Compound, Symmetry, Case, Method, Remark, Result, measured
Mo8SiGe3, P422, -, PET-MAD-S 1.6 (machine-learned potential), -, "shear modulus (VRH average) 98.57 GPa; VRH-averaged elastic modulus E 253.9 GPa; highest Gamma-point phonon wavenumber of the calculated cell 413.8 1/cm; mixing enthalpy with respect to I4/mcm Mo2Si and I4/mcm Mo2Ge 1.777 meV/atom; Poisson's ratio (Voigt–Reuss–Hill average) 0.288; speed of sound (longitudinal, polycrystalline) 5.940 km s⁻¹", -
Sc2LaSi6 (scandium lanthanum silicide), P6/mmm, -, PBEsol, -, ΔE_f -0.5 eV per atom, -
Ga2Se2Te, Immm, -, PBEsol, -, V/N 24 Å3/atom, Ga2Se2Te (I41md): volume = 28.26 Å³/atom (diffraction)
ZrV2C2 (zirconium vanadium carbide), R-3m, -, r2SCAN+rVV10+SOC, -, ΔE_f -0.7 eV per atom, -
In2Al3As3Bi2, R3m, -, optB88-vdW, doubtful: it includes the strain energy of another functional's geometry, ΔE_f -0.2 eV per atom, -
Ca2PdSn3, Cm, -, r2SCAN, -, ρ(300 K) 59 μΩ-cm, -
Mo3WN2, Pmm2, "+2% uniaxial strain along [001], other dimensions held", PBEsol, without LO-TO splitting, highest optical phonon frequency at Γ 562 1/cm, -
intermetallic FeGa, P6/mmm, -, r2SCAN+rVV10, -, V/N 15 Å3/atom, FeGa (R-3m): volume = 13.33 Å³/atom (diffraction)
Ba2Te2Se3S, Fmm2, -, PET-OMAD-S (machine-learned potential), -, V/N 29 Å3/atom, -
CaAgSCl, R3m, -, rVV10, without LO-TO splitting, highest optical phonon frequency at Γ 240 1/cm, -
Hf3SnS8 (hafnium tin sulfide), P2, -, MACE-MPA-0 (machine-learned potential), -, minimum optical phonon frequency ω_min at the Γ point (imaginary modes negative) 41.98 1/cm, -
intermetallic YNi3Cu2, P6/mmm, +0.75% (0001) biaxial strain, HSE06, -, density of states N(E) averaged over approximately E_F ± 0.2 eV 0.408 states/eV per atom; energy relative to the unstrained structure 1.179 meV/atom; average of the two in-plane principal stresses (tension taken as positive) 1.818 GPa, -
intermetallic Ru2NiAl3, P-3m1, P = 7.5 GPa, optB88-vdW, without LO-TO splitting, highest optical phonon frequency at Γ 365 1/cm, -
InVSe2 (indium vanadium selenide), P-6m2, -, HSE06, -, V/N 21 Å3/atom, -
CsYIn2Br6, R3, -, HISS, -, minimum optical phonon frequency ω_min at the Γ point (imaginary modes negative) 29.89 1/cm, -
intermetallic Hg2Cu3, C2/m, -, HSE06, -, ΔE_f 0.1 eV per atom, -
BaNaTeF, P4/nmm, -, N12, -, ε_s 12, -
intermetallic LaYAgZn, F-43m, -, HSE06, -, density of states N(E) averaged over approximately E_F ± 0.2 eV 0.681 states/eV per atom; average Fermi velocity 4.472 10⁵ m/s; shear modulus (VRH average) 27.00 GPa; VRH-averaged elastic modulus E 69.76 GPa; elastic constant C11 85.36 GPa; elastic constant C12 41.20 GPa, -
LuIn4GaN6 (lutetium indium gallium nitride), C2/m, -, HSE06, -, V/N 12 Å3/atom, -
Ge4I5Br3, Cm, -, r2SCAN+rVV10, doubtful, direction-averaged hole mass m_h (harmonic mean) 1.299 m_e, -
AgBC4P4, P-43m, -, PET-OMAD-S (machine-learned potential), -, V/N 27 Å3/atom, -
intermetallic Ti2VCu, P42/mmc, -, optB88-vdW, -, V/N 14 Å3/atom, -
Ag2CdSiSe3Te, Cm, -3% biaxial strain in the (100) plane, DD-PBE0, -, calculated band gap E_g 1.1 eV, -
intermetallic ZrPdAg, P4/nmm, -, TM, -, ΔE_f -0.4 eV per atom, -
CaMnRhP2 (calcium manganese rhodium phosphide), I-4m2, +1% uniaxial strain parallel to [100], PBEsol, -, V/N 15 Å3/atom, -
Co4Mn3Fe, Im-3m, -, MEAM (force field), -, V/N 11 Å3/atom, -
intermetallic Fe2Ni3Pt, P4/mmm, -, HSEsol, doubtful: it relaxed to a cell whose proportions differ from the given one's by over 8%, calculated band gap E_g 0.0 eV, -
Au2HgSiTe4, I-42m, -, PET-MAD-S 1.6 (machine-learned potential), -, minimum optical phonon frequency ω_min at the Γ point (imaginary modes negative) 13.89 1/cm, -
InGaY2N4 (indium gallium yttrium nitride), R3m, +2.4% uniaxial strain parallel to [11-20], PBEsol, doubtful, ε_s 14, -
Rh2LaSi2C, I4/mmm, in the LaRh2Si2N lattice, PBEsol, without LO-TO splitting, highest optical phonon frequency at Γ 1132 1/cm, -
intermetallic Hf2NbAu, P4/mmm, -, HSE06, -, minimum optical phonon frequency ω_min at the Γ point (imaginary modes negative) 93.79 1/cm, -
powellite (MoCaO4), -, +1% (110) biaxial strain, MACE-MPA-0 (machine-learned potential), -, energy relative to the unstrained structure 0.986 meV/atom; average of the two in-plane principal stresses (tension taken as positive) 1.130 GPa, -